Formula, Space group, Case, Method, Result, measured
α-PbO2, Pbcn, +1% biaxial strain in the (100) plane, GGA-PBEsol, unit-cell parameter a 5.013 Å; lattice parameter b 5.988 Å; lattice parameter c 5.535 Å; calculated density 9.561 g/cm^3; mean NN distance 2.150 Å; shortest bond length from Pb to its first coordination sphere 2.150 Å, "PbO2 (Pbcn): a = 4.947, b = 5.951, c = 5.497 Å (diffraction, on the paper's own axes); unstrained PbO2 (α (columbite), Pbcn): density = 9.8 g/cm³ (X-ray)"
Li4SrSe2I2, No. 123, -, GGA-PBEsol, unit-cell parameter a 4.682 Å; lattice parameter c 11.25 Å; calculated density 3.548 g/cm^3; mean NN distance 2.677 Å, -
CuSn4, No. 68, -, GGA-PBEsol, unit-cell parameter a 6.289 Å; lattice parameter b 11.82 Å; lattice parameter c 6.278 Å; calculated density 7.662 g/cm^3; mean NN distance 2.754 Å, -
Cr3As2O8, P21/c, -, PBE+U, unit-cell parameter a 6.426 Å; lattice parameter b 5.114 Å; lattice parameter c 10.83 Å; interaxial angle β in the conventional cell 92.20 °, -